MACE-MPA-0 (machine-learned potential) gives ordered Al0.5In0.5Sb [P-4m2, tetragonal] a V/N of 33 Å³/atom.
Experimentally, Ta2O5 (phase not stated) has a band gap of 4.2 eV (300 K). PBE0@PBE predicts that Ta2O5 [Pmmn, orthorhombic] has a computed VBM–CBM gap of 4.8 eV.
As measured, Ni3Sn (P63/mmc) has a volume of 12.89 Å³/atom (diffraction). DFT (LDA) predicts that Ni3Sn [P63/mmc] has a V/N of 12 Å³/atom.
DFT-r2SCAN gives an Al substitutional on Ge in ordered Ge0.1Si0.9 [I-4, tetragonal] (1 in 4) an a of 8.647 Å, a lattice parameter c of 5.462 Å, a ⟨dNN⟩ (dopant site, 4-fold coordination) of 2.432 Å and a ΔV/V (per-atom volumes) of 0.381 %.
DFT-r2SCAN gives Ta2Y5LaO14 [C2/m, monoclinic] a V/N of 13 Å³/atom.
Experiment gives ScN (Fm-3m) a = 4.501 Å (rock-salt, relaxed) and a density of 4.21 g/cm³ (cubic, theoretical density). DFT-r2SCAN gives rock-salt ScN [Fm-3m] an a of 4.510 Å, a crystal density of 4.269 g/cm^3, a mean distance to the closest neighbouring atom of 2.255 Å and an average distance d_avg from Sc to the 6 nearest atoms of 2.255 Å.
DFT-PBEsol gives a film with its surfaces parallel to the (110) planes of CoSi2 (about 9 Å thick, with W for the outermost Si) a net magnetization of 0.1 Bohr magnetons per atom.
MACE-MPA-0 (machine-learned potential) predicts that YLaH6O6 [P-6, hexagonal] has a V/N of 10 Å³/atom.
DFT-PBE gives ordered Al0.75Ga0.25P [P-43m, cubic] a V/N of 21 Å³/atom.
HSE03 predicts that B2SbAs [P-4m2, tetragonal] (remark: doubtful: it includes the strain energy of another functional's geometry) has an E_mix (ref. BAs and BSb, both F-43m) of 64.72 meV atom⁻¹.
PET-MAD-S 1.6 (machine-learned potential) gives Lu2Y2N3F3 [Pm] a V/N of 14 Å³/atom.
DFT-r2SCAN predicts that the (010) surface of SnSiO4 [Cmmm] (6.4 Å film) has an ionization energy of 7.8 eV.